Simulation summary

With PBEsol, we obtain for Al3GaN4 [P3m1] (remark: doubtful: the cell and its end members may not have kept one structure) an AlN–GaN mixing energy (P63mc endmembers as reference) of 5.208 meV atom⁻¹.

With PET-OMAD-S (machine-learned potential), we obtain for TiTaRu4Al2 [R-3m] a lowest ω_opt(Γ) (< 0 if imaginary) of 130.7 1/cm.

With r²SCAN, we obtain for a neutral Ru-on-Co antisite in RuIrCo [P3m1, No. 156] (27-atom cell) (remark: doubtful) a cell spin magnetic moment of 14.48 Bohr magnetons.

Calculations on the SnPb3Se2Te2(100) surface [C2/m, No. 12] (7.2 Å film) with vdW-DF-C09 (remark: doubtful: it includes the strain energy of another functional's geometry) yield a surface energy γ of 0.63 J/m².

With LDA, we obtain for a 2D sheet of BiSb3Te6 an ionization potential (IP) of 5.21 eV.

Calculations on a 2D sheet of NbO2 [P63/mmc, No. 194] (3 layers) with LDA yield an energy of cleavage of 0.12 J/m².

Calculations on ScYO3 [C2/m, No. 12] with PBEsol yield a shortest nearest-neighbor distance of 1.984 Å.

Experimentally, TiO2 (phase not stated) has an electron affinity of 4.2 eV (approximate, solar cell photoanode). Calculations on a (010)-oriented surface of brookite (TiO2) (4.6 Å film) with PBE yield an electron affinity χ of 4.72 eV.

With PBEsol, we obtain for neutral interstitial N in murashkoite (FeP) (32-atom cell, Fe-rich) a formation energy of 2.65 eV.

Calculations on the MgGeP2(010) surface [Pna21, No. 33] (4.1 Å film) with HSE06 yield an ionization potential (IP) of 6.25 eV.

Calculations on Cl substituting for Te (3-fold site) in PbSb2Te4 [R-3m] (1 in 16) with rev-vdW-DF2 yield a substitution energy of -0.32 eV.

Calculations on the fluorite-type LuH2(111) surface (8.7 Å film) with revPBE yield a near-Fermi-level density of states (DOS, window half-width ≈ 0.2 eV) of 0.138 states/eV per atom.

Calculations on a neutral Al-on-Ga antisite in ordered Ga0.5Al0.5B2N3 [P3m1, No. 156] (48-atom cell, from the pure elements) with MACE-MPA-0 (machine-learned potential) yield a formation energy of -1.93 eV.

Calculations on the MnFeGe4(100) surface [I422, No. 97] (5.8 Å film) with PBEsol yield a magnetic moment per atom of 0.57 Bohr magnetons per atom.

Calculations on a 2D sheet of 4H-CdI2 (2 layers) with PBE+D3(BJ) yield an energy of cleavage of 0.23 J/m².

When CrB2 (P6/mmm) is measured, the volume is 7.82 Å³/atom (diffraction). With CHGNet 0.3.0 (machine-learned potential), we obtain for AlB2-type CrB2 [P6/mmm, No. 191] a cell volume per atom of 7.5 Å^3/atom.